Simulation summary

Calculations on ordered Hg0.5Zn0.5Se in #156 with GGA-PBE (remark: without LO-TO splitting) yield a highest phonon wavenumber at q = 0 (without LO–TO splitting) of 196 cm-1.
Calculations on y-yttrium disilicate with HSE06@PBE yield a calculated minimum direct band gap of 7.179 eV.
Calculations on MnP-type NiSi in Pnma (+0.8% biaxial strain in the (001) plane) with GGA-PBEsol yield a mean atomic volume of 11.9 A^3/atom. In the lab, unstrained NiSi (Pnma) shows a volume of 12.15 Å³/atom (diffraction).
With GLLB-SC, we obtain for sodium silver chloride (NaAgCl2) in #164 (-2.25% biaxial strain in the (0001) plane) (remark: doubtful) a direction-averaged hole mass mh (harmonic mean) of 1.407 m0.
Calculations on germanium carbide in #156 with r²SCAN yield a bulk modulus B of 190 GPa.
Calculations on GeSi2 in #164 (+3.6% biaxial strain in the (0001) plane) with Tersoff (force field) yield an elastic strain energy of 32.55 meV per atom and a mean in-plane stress (negative in compression) of 6.579 GPa.
With r²SCAN, we obtain for hafnium niobium oxide (HfNb3O8) in #71 a distance from niobium to the furthest atom in its first coordination sphere of 2.139 Å.
Calculations on lead metastannate in #221 (on the lattice of PbTiO3) with HSE03 yield a calculated minimum direct band gap of 3.902 eV. As measured, unstrained PbSnO3 (Fd-3m) has a band gap of 2.8 eV (powder, UV-vis diffuse reflectance).
With r²SCAN, we obtain for barium zirconium titanium oxide (Ba3ZrTi2O9) in #25 (+1.2% biaxial strain in the (001) plane) a mean atomic volume of 13.9 A^3/atom.
Calculations on a nanosheet of CdBrI (+0.8% biaxial strain in its plane) with WC (remark: without LO-TO splitting) yield a highest phonon wavenumber at q = 0 (without LO–TO splitting) of 168 cm-1.
With r²SCAN, we obtain for tellurium in #12 a mean atomic volume of 32.7 A^3/atom. Experimentally, Te (P3121) has a volume of 33.99 Å³/atom (diffraction).
With WC, we obtain for PbCd2SSe2 in P-3m1 a single-crystal elastic constant C11 of 107.1 GPa, a single-crystal elastic constant C12 of 48.42 GPa and a single-crystal elastic constant C33 of 104.5 GPa.
With GGA-PBEsol, we obtain for intermetallic NbIr3 in #221 a bulk modulus B of 346 GPa.
With MACE-MPA-0+D3(BJ) (machine-learned potential), we obtain for lithium niobium bismuth oxide (Li2NbBiO6) in #146 (R3 order with 50% unlike pairs) an enthalpy of formation of -1.94 eV per atom.
Calculations on defect chalcopyrite CdAl2Te4 (+1.5% biaxial strain in the (001) plane) with LDA yield an a of 6.133 Å, a lattice parameter c of 11.49 Å, a D_calc of 5.201 g/cm^3, an average distance from each atom to its closest neighbor of 2.640 Å, a distance from aluminum to the closest atom in its first coordination shell of 2.616 Å and a distance from aluminum to the furthest atom in its first coordination sphere of 2.619 Å. In experiments on unstrained CdAl2Te4 (I-4), a = 6.011, c = 12.21 Å (powder). In experiments on unstrained CdAl2Te4 (defect chalcopyrite (uncertain), I-4), the density is 5.1 g/cm³.
With LDA, we obtain for cubic perovskite cesium tin fluoride a min. optical phonon freq. at Γ (imag. as negative) of -182.2 cm-1.
Calculations on a sheet of BiSbSeTe2 (+1% biaxial strain in its plane) with GGA-PBE yield an average distance from each atom to its closest neighbor of 3.043 Å, a height difference Δz between the highest and lowest atoms of 7.118 Å, a distance from selenium to the closest atom in its first coordination shell of 3.058 Å and a distance from selenium to the furthest atom in its first coordination sphere of 3.121 Å.
Calculations on ordered VS0.5Se1.5 in #156 with PBE+D3(BJ) yield an enthalpy of formation of -0.77 eV per atom.
With LAK, we obtain for YSc6GaN8 in Pm a calculated minimum direct band gap of 0.714 eV.
With PBE+D3(BJ), we obtain for Zn2STe in P3m1 (-2.25% biaxial strain in the (11-20) plane) a mean atomic volume of 23.0 A^3/atom.
Calculations on Al7As4Sb3 in #160 (-0.5% biaxial strain in the (0001) plane) with optB88-vdW yield a direction-averaged hole mass mh (harmonic mean) of 0.253 m0.
Calculations on intermetallic RhAg4 in #2 (on the lattice of CoAg4) with LDA yield an average DOS within approximately ±0.4 eV of the Fermi level of 0.538 states/eV per atom.
Calculations on tantalum niobium vanadium nitride (TaNbVN3) in #174 (+2% biaxial strain in the (11-20) plane) with GGA-PBEsol (remark: doubtful) yield an average DOS within approximately ±0.2 eV of the Fermi level of 0.204 states/eV per atom.
Calculations on intermetallic Pd4Au3Ag2In3 in #164 with r²SCAN yield a mean atomic volume of 17.3 A^3/atom.